{"compound": "AgAlTe2", "space_group": "I-42d", "method": "PBEsol", "V/N [A^3/atom]": 29.8, "expt.": "volume 29.31 Å³/atom (diffraction)"}
{"compound": "Pd7GaAs2", "space_group": "I4/mmm", "method": "MACE-MPA-0 (machine-learned potential)", "V/N [A^3/atom]": 16.3}
{"compound": "ordered Ni4Zn1.5Hg1.5Ge", "space_group": "Amm2", "method": "PET-OMat-S (machine-learned potential)", "V/N [A^3/atom]": 13.7}
{"compound": "PdRu6", "space_group": "C2/m", "method": "r²SCAN", "V/N [A^3/atom]": 13.7}
{"compound": "ordered In0.2Ga0.8P0.8As0.2", "space_group": "Cm", "method": "PBEsol", "V/N [A^3/atom]": 21.6}
{"compound": "ordered AgZnIn0.75Ga0.25", "space_group": "P3m1", "method": "r²SCAN", "V/N [A^3/atom]": 18.3}
{"compound": "Be8Se5O3", "space_group": "Cm", "method": "PBEsol", "V/N [A^3/atom]": 12.7}
{"compound": "Pt5Sn", "space_group": "C2/m", "method": "MACE-MPA-0 (machine-learned potential)", "V/N [A^3/atom]": 16.4}
{"compound": "Pt2Ni3Cu2Al7", "space_group": "Amm2", "method": "PET-OMat-S (machine-learned potential)", "V/N [A^3/atom]": 13.2}
{"compound": "ZnPb3Si2", "space_group": "Pn-3m", "method": "r²SCAN", "V/N [A^3/atom]": 26.9}
{"compound": "La6RhCo2", "space_group": "P-31m", "method": "r2SCAN+rVV10", "V/N [A^3/atom]": 31.5}
{"compound": "MoSSe", "space_group": "Pmmn", "method": "MACE-MPA-0+D3(BJ) (machine-learned potential)", "V/N [A^3/atom]": 18.9}
{"compound": "Ag3Cu2", "space_group": "P4/nmm", "method": "r²SCAN", "V/N [A^3/atom]": 15.0}
{"compound": "SrMgZn2", "space_group": "R-3m", "method": "PBEsol", "V/N [A^3/atom]": 24.6}
{"compound": "PdGeSe4", "space_group": "P2/m", "method": "rVV10", "V/N [A^3/atom]": 23.0}
{"compound": "SrMnO3", "space_group": "Pm-3m", "method": "PBEsol", "V/N [A^3/atom]": 10.8, "expt.": "SrMnO3 (P63/mmc): volume 11.64 Å³/atom (diffraction)"}
{"compound": "Ru2In3Pb", "space_group": "Fmmm", "method": "HSE06", "V/N [A^3/atom]": 21.4}
{"compound": "Rh5In6", "space_group": "Immm", "method": "PBEsol", "V/N [A^3/atom]": 17.3}
{"compound": "HfZrTiSiO8", "space_group": "I-4", "method": "PBEsol", "V/N [A^3/atom]": 10.1}
{"compound": "SrVO3", "space_group": "P21/m", "method": "r²SCAN", "V/N [A^3/atom]": 15.1, "expt.": "SrVO3 (Pm-3m): volume 11.35 Å³/atom (diffraction)"}
{"compound": "Zr2TiPd4Sb4", "space_group": "I-42m", "method": "HSE06", "V/N [A^3/atom]": 22.0}
{"compound": "NbNiSi2", "space_group": "P4/nmm", "method": "SOGGA", "V/N [A^3/atom]": 13.4}
{"compound": "HfTiNbSi6", "space_group": "Imm2", "method": "PBEsol", "V/N [A^3/atom]": 14.7}
{"compound": "TaW3N4", "space_group": "C2", "method": "PBEsol", "V/N [A^3/atom]": 10.2}
{"compound": "MgPt2Ga2", "space_group": "Pmmn", "method": "r²SCAN", "V/N [A^3/atom]": 16.7}
{"compound": "K3InBr4", "space_group": "I4/mmm", "method": "PBEsol", "V/N [A^3/atom]": 34.8}
{"compound": "TiWO3", "space_group": "C2/m", "method": "r²SCAN", "V/N [A^3/atom]": 10.6}
{"compound": "B1 plutonium monoantimonide", "method": "PBEsol", "V/N [A^3/atom]": 29.2, "expt.": "volume 30.39 Å³/atom (diffraction)"}
{"compound": "KHg2AlS4", "space_group": "I222", "method": "PET-OMAD-S (machine-learned potential)", "V/N [A^3/atom]": 25.2}
{"compound": "ScCuSeS", "space_group": "Cm", "method": "r²SCAN", "V/N [A^3/atom]": 19.4}
{"compound": "LiAlS2", "space_group": "R3m", "method": "HSE06", "V/N [A^3/atom]": 17.1}
{"compound": "ordered Zr0.5Ti1.5CoNiGe2", "space_group": "Pm", "method": "r2SCAN+rVV10", "V/N [A^3/atom]": 14.0}